crystal & space group & system & lab value & method & remark & result \\
\hline
cubic Nb₆RuPd & Pm3̄ & - & - & GGA-PBEsol & - & total magnetic moment per atom 0.0 Bohr magnetons per atom \\
Ta2N & P4/nmm & - & Ta2N (phase not stated): formation enthalpy = -270.9 kJ/mol (298 K) & r2SCAN meta-GGA & - & ΔH_f -0.8 eV atom⁻¹ \\
hexagonal Pt₂BiSb & P6̄m2 & - & - & r²SCAN+rVV10 & - & total magnetic moment per atom 0.0 Bohr magnetons per atom \\
monoclinic Bi₂TiO₅ & P2₁ & treated as non-magnetic & - & r2SCAN meta-GGA & - & ρ 7.12 g/cm³; E_coh 4.96 eV atom⁻¹ \\
CdSb2S4 & C2/m & - & - & r²SCAN+rVV10 & - & total magnetic moment per atom 0.0 Bohr magnetons per atom \\
tetragonal Sc₂S & P4/nmm & (1 1 0)-oriented surface & - & GGA-PBEsol & - & surface energy 0.9 J/m² \\
orthorhombic In₃AsS₂ & Immm & - & - & r2SCAN meta-GGA & - & ΔH_f -0.5 eV atom⁻¹ \\
monoclinic LaSbO & C2/m & - & - & r2SCAN meta-GGA & - & volume 24 A^3/atom \\
tetragonal Rh₂InGa & P4/mmm & - & - & GGA-PBEsol & - & calculated band-gap energy 0.0 eV \\
tetragonal Ca₂PdIn₈ & P4/mmm & Zn interstitial (Znᵢ) & - & r2SCAN meta-GGA & with the framework broken & single-atom zinc binding energy in the host -0.24 eV \\
cubic FeRu₁₆Si₁₅ & Fm3̄m & - & - & r2SCAN meta-GGA & - & ρ 8.77 g/cm³; E_hull (compound itself excluded from the hull) 10 meV per atom; E_coh 6.11 eV atom⁻¹; electronic DOS g(E_F) 0.15 per eV per atom \\
monoclinic In₂SiTe₆ & C2/c & - & - & HSE06 with spin-orbit coupling where it matters, at 300 K & - & hole density-of-states effective mass (HSE06) 3.04 m₀ \\
orthorhombic SrLa₄Pt₄ & Pnma & treated as non-magnetic & - & r2SCAN meta-GGA & - & ΔH_f -1.1 eV atom⁻¹ \\
monoclinic YIrO₄ & P2₁/c & - & - & r2SCAN meta-GGA & - & volume 12 A^3/atom \\
wurtzite BeO & P63mc & - & volume = 6.90 Å³/atom (diffraction) & r²SCAN+rVV10 & - & volume 7 A^3/atom \\
monoclinic SrCaMgWO₆ & Pc & - & - & r2SCAN meta-GGA & - & total magnetic moment per atom 0.0 Bohr magnetons per atom \\
Y5Ir2Te2 & Cmce & - & - & r2SCAN meta-GGA & - & volume 26 A^3/atom \\
trigonal ScTi₂N₃ & P3̄m1 & - & - & r2SCAN meta-GGA & - & area-weighted mean surface energy from the Wulff construction 1.46 J/m²; area fraction of the dominant facet family in the Wulff shape 100 %; flatness of the crystal's equilibrium form 1.001; elongation of the equilibrium morphology 1; sphericity (Wulff construction) 0.81; energy of formation of a 5 nm nanocrystal -1.889 eV atom⁻¹ \\
WAl6Ge & Pm-3 & - & - & r2SCAN meta-GGA & - & bulk elastic modulus 125 GPa \\
Lu2Sn2O7 & Fd-3m & - & - & r2SCAN meta-GGA & - & ρ 8.50 g/cm³; E_hull (compound itself excluded from the hull) -18 meV per atom; E_coh 5.98 eV atom⁻¹ \\
tetragonal Ag₂MgSiTe₄ & I4̄2m & - & - & r²SCAN+rVV10 & - & total magnetic moment per atom 0.0 Bohr magnetons per atom \\
orthorhombic MnFeGa₂ & Pmmm & - & - & r2SCAN meta-GGA & - & ρ 7.72 g/cm³; E_hull (compound itself excluded from the hull) 14 meV per atom; E_coh 3.56 eV atom⁻¹; electronic DOS g(E_F) 0.28 per eV per atom \\
tetragonal Co₂Al₃ & I4/mmm & - & - & r²SCAN+rVV10 & - & bulk elastic modulus 164 GPa \\
gamma-tellurium(IV) oxide & - & - & - & r²SCAN (on a learned potential's structures, which DFT didn't relax again where its forces were small, with any size correction from that potential's own relaxations) & - & E_m (Cu_i, lowest-barrier path) 0.642 eV \\